Calculated properties

SevenNet-l3i5 (machine-learned potential) gives CoY (Cmcm) (lattice parameters set to YGe values) a wavenumber of the lowest-lying optical phonon at the Brillouin zone centre (negative if imaginary) of 63.04 1/cm. PET-OMat-S (machine-learned potential) gives wurtzite aluminum nitride (+0.5% [0001] uniaxial strain) a wavenumber of the lowest-lying optical phonon at the Brillouin zone centre (negative if imaginary) of 232.7 1/cm, an average lattice thermal conductivity at room temperature of 269.9 W/(m K), a κ<sub>lat</sub> ⊥ c at room temperature of 278.4 W/(m K), a c-axis phonon thermal conductivity κ<sub>ph</sub> at room temperature of 253.0 W/(m K) and an isotropic average of the lattice thermal conductivity tensor at room temperature in the absence of isotopic disorder of 270.2 W/(m K). Experiment gives unstrained AlN (P63mc) a thermal conductivity of 285 W/(m K) (295 K). Experiment gives unstrained AlN (wurtzite, P63mc) a thermal conductivity of 180 W/(m K) (ceramic) and a thermal conductivity of 260 W/(m K). hybrid DFT (HSE06) gives CaInLaSn (F-43m) a wavenumber of the lowest-lying optical phonon at the Brillouin zone centre (negative if imaginary) of 103.8 1/cm. DFT-PBEsol predicts that thortveitite (scandium disilicate) (C2/m) (biaxially strained by +3% in the (100) plane) has a wavenumber of the lowest-lying optical phonon at the Brillouin zone centre (negative if imaginary) of 139.8 1/cm, an average ε<sub>∞</sub> of 3.600 and an orientationally averaged refractive index in the long-wavelength limit of 1.897. As measured, unstrained Sc2Si2O7 (thortveitite, C2/m) has a refractive index of 1.756 (single crystal, at 589 nm, least principal value). vdW-DF predicts that AuBi<sub>2</sub>Ga (R3m) has a wavenumber of the lowest-lying optical phonon at the Brillouin zone centre (negative if imaginary) of 14.97 1/cm. r2SCAN+D3(BJ) gives GeSe<sub>6</sub>SiZn<sub>2</sub> (R3) a wavenumber of the lowest-lying optical phonon at the Brillouin zone centre (negative if imaginary) of 61.31 1/cm. MACE-MPA-0 (machine-learned potential) gives Cl<sub>5</sub>Cs<sub>2</sub>ISn<sub>2</sub> (Amm2) (biaxially strained by -1% in the (001) plane) a wavenumber of the lowest-lying optical phonon at the Brillouin zone centre (negative if imaginary) of -58.32 1/cm. DFT-PBEsol gives SSe<sub>2</sub>Sn<sub>2</sub>TeZn<sub>2</sub> (Pmm2) a wavenumber of the lowest-lying optical phonon at the Brillouin zone centre (negative if imaginary) of -108.6 1/cm. DFT (r2SCAN) gives CdF<sub>6</sub>Rb<sub>2</sub> (Fm-3m) a wavenumber of the lowest-lying optical phonon at the Brillouin zone centre (negative if imaginary) of 79.19 1/cm. PET-OMAD-S+D3(BJ) (machine-learned potential) gives GaHPRb (P6<sub>3</sub>mc) a wavenumber of the lowest-lying optical phonon at the Brillouin zone centre (negative if imaginary) of 64.06 1/cm. DFT-PBEsol predicts that HfO<sub>8</sub>Si<sub>2</sub>Ti (I-4m2) has a wavenumber of the lowest-lying optical phonon at the Brillouin zone centre (negative if imaginary) of 129.5 1/cm, an average lattice thermal conductivity at room temperature of 9.939 W/(m K), a κ<sub>lat</sub> ⊥ c at room temperature of 10.01 W/(m K), a c-axis phonon thermal conductivity κ<sub>ph</sub> at room temperature of 9.797 W/(m K) and an isotropic average of the lattice thermal conductivity tensor at room temperature in the absence of isotopic disorder of 9.988 W/(m K). DFT (LDA) gives titanium monoselenide (P-6m2) (lattice parameters set to TiS values) a wavenumber of the lowest-lying optical phonon at the Brillouin zone centre (negative if imaginary) of 370.9 1/cm.